DFT results

LAK predicts that Ni5Co3Si8 (space group Pm) (-1% strain applied along the [001] axis) has a density of states N(E) averaged over approximately EF ± 0.4 eV of 0.288 states/eV per atom.
WC predicts that Ti3AlC2 (space group P63/mmc) (+1% biaxial strain in the (0001) plane) has a density of states N(E) averaged over approximately EF ± 0.4 eV of 0.318 states/eV per atom.
r2SCAN+rVV10 predicts that ordered Zr0.25Ti0.75Se2 (space group Cmmm) has a density of states N(E) averaged over approximately EF ± 0.4 eV of 0.223 states/eV per atom.
r²SCAN gives Al8Cu2PtRu (space group C222) (-2.25% biaxial strain in (001), no Poisson relaxation) a density of states N(E) averaged over approximately EF ± 0.4 eV of 0.373 states/eV per atom, an elastic strain energy of 15.16 meV per atom and a mean in-plane stress σ∥ (positive = tensile) of -7.596 GPa.
PBE gives spinel GeFe2O4 (at p = 12 GPa) a density of states N(E) averaged over approximately EF ± 0.4 eV of 0.444 states/eV per atom, a spin polarisation in the vicinity of the Fermi level of -99.18 % and a largest single-site spin moment (m_max) of 3.373 μB. Measurements on GeFe2O4 (Fd-3m) find an ordered moment of 4.05 μB (for Fe, the largest amplitude of a modulated moment, at 1.8 K, by neutron diffraction, on a powder).
r²SCAN predicts that Mo2WN3 (space group C2/m) (ordered, space group C2/m, 33% unlike pairs) has a density of states N(E) averaged over approximately EF ± 0.4 eV of 0.445 states/eV per atom.
PBEsol gives VTaSe5 (space group C2/m) a density of states N(E) averaged over approximately EF ± 0.4 eV of 0.592 states/eV per atom, a spin polarisation in the vicinity of the Fermi level of 10.55 % and a largest single-site spin moment (m_max) of 0.474 μB.
PBE predicts that MoHfN2 (space group P-6) (+2% strain applied along the [0001] axis) has a density of states N(E) averaged over approximately EF ± 0.4 eV of 0.206 states/eV per atom, an elastic strain energy of 7.019 meV per atom and a uniaxial tensile stress (negative in compression) of 9.442 GPa.
PBEsol predicts that ZrHfN (space group Pm) (under biaxial strain of -0.75% in the (001) plane) has a density of states N(E) averaged over approximately EF ± 0.4 eV of 0.472 states/eV per atom, an elastic strain energy of 1.268 meV per atom and a mean in-plane stress σ∥ (positive = tensile) of -1.942 GPa.
vdW-DF-C09 predicts that NbW2VS8 (space group Pmm2) (under biaxial strain of +1.5% in the (010) plane) (remark: doubtful) has a density of states N(E) averaged over approximately EF ± 0.4 eV of 0.440 states/eV per atom and a largest single-site spin moment (m_max) of 0.000 μB.
PBE gives Ru3Co6Ag5 (space group P3m1) a density of states N(E) averaged over approximately EF ± 0.4 eV of 0.978 states/eV per atom, a spin polarisation in the vicinity of the Fermi level of -23.68 % and a largest single-site spin moment (m_max) of 1.732 μB.
TPSS gives IrRh (space group Pmm2) a density of states N(E) averaged over approximately EF ± 0.4 eV of 1.119 states/eV per atom.
PBEsol gives VHfN2 (space group P4/mmm) (FM spin arrangement) a density of states N(E) averaged over approximately EF ± 0.4 eV of 0.707 states/eV per atom, a spin polarisation in the vicinity of the Fermi level of 29.83 % and a largest single-site spin moment (m_max) of 0.764 μB.
PBE+D3(BJ) gives MoTi3S8 (space group P-6m2) (remark: doubtful) a density of states N(E) averaged over approximately EF ± 0.4 eV of 0.264 states/eV per atom.
rev-vdW-DF2 predicts that Ta5Hf3C8 (space group R-3m) (on the lattice of Ta5Nb3C8) has a density of states N(E) averaged over approximately EF ± 0.4 eV of 0.256 states/eV per atom.
PBEsol gives Hf2VRh (space group I41/amd) a density of states N(E) averaged over approximately EF ± 0.4 eV of 1.033 states/eV per atom.
LDA predicts that Nb7MoN8 (space group P2/m) has a density of states N(E) averaged over approximately EF ± 0.4 eV of 0.485 states/eV per atom.
PBEsol predicts that Sn4CuAu3 (space group Pmma) (+2% strain applied along the [001] axis) has a density of states N(E) averaged over approximately EF ± 0.4 eV of 0.367 states/eV per atom.
PBE predicts that defect pyrochlore W2CsO6 has a density of states N(E) averaged over approximately EF ± 0.4 eV of 0.505 states/eV per atom.
revTPSS gives W2Sn2S5Se3 (space group Cm) (remark: doubtful: the average over energy may be far from the value at the Fermi level itself, and can even change the other way) a density of states N(E) averaged over approximately EF ± 0.4 eV of 0.358 states/eV per atom.
LDA predicts that ordered WGe0.5Si1.5 (space group Pm) (+3% [001] uniaxial strain, lateral dimensions fixed) has a density of states N(E) averaged over approximately EF ± 0.4 eV of 0.176 states/eV per atom.
LDA gives Al5BN3As3 (space group Cm) (at p = 3 GPa) (remark: doubtful) a density of states N(E) averaged over approximately EF ± 0.4 eV of 0.146 states/eV per atom.
PBE+D3(BJ) gives Ca3AsBiO7 (space group I4mm) a density of states N(E) averaged over approximately EF ± 0.4 eV of 0.118 states/eV per atom.
PW91 gives perovskite potassium trifluorocobaltate(II) (remark: not the ground state; doubtful) a density of states N(E) averaged over approximately EF ± 0.4 eV of 0.770 states/eV per atom.
PBE gives molybdenum digermanide (MoGe2) (space group Pnma) (+1.2% strain applied along the [100] axis) a density of states N(E) averaged over approximately EF ± 0.4 eV of 0.150 states/eV per atom.
PBE predicts that pyrite-type silicon diarsenide (space group Pa-3) has a density of states N(E) averaged over approximately EF ± 0.4 eV of 0.185 states/eV per atom.
PBEsol gives Nb2ZrHfO8 (space group Cm) (remark: doubtful: this method may have relaxed the cell to another structure than the given one) a density of states N(E) averaged over approximately EF ± 0.4 eV of 0.251 states/eV per atom.
SCAN predicts that VW2PtS8 (space group P3m1) (at 1 GPa) has a density of states N(E) averaged over approximately EF ± 0.4 eV of 0.279 states/eV per atom, a spin polarisation in the vicinity of the Fermi level of -21.32 % and a largest single-site spin moment (m_max) of 0.734 μB.
PBE predicts that GaSc3Cu2O8 (space group R-3m) (under biaxial strain of +3% in the (11-20) plane) (remark: doubtful) has a density of states N(E) averaged over approximately EF ± 0.4 eV of 0.477 states/eV per atom and a spin polarisation in the vicinity of the Fermi level of -76.12 %.
TPSS gives CuZnTe2 (space group P4/mmm) a density of states N(E) averaged over approximately EF ± 0.4 eV of 0.455 states/eV per atom.
PBE gives cubic dititanium carbide a density of states N(E) averaged over approximately EF ± 0.4 eV of 0.545 states/eV per atom.
optB88-vdW predicts that TiCd2 (space group P63/mmc) has a density of states N(E) averaged over approximately EF ± 0.4 eV of 0.727 states/eV per atom, a spin polarisation in the vicinity of the Fermi level of -5.89 % and a largest single-site spin moment (m_max) of 1.431 μB.